{"compound": "high-temperature tetragonal NbPO₅", "method": "MACE-MPA-0 (machine-learned potential)", "atomic volume [A^3/atom]": 13, "measured": "NbPO5 (P4/n): volume 11.97 Å³/atom (diffraction)"}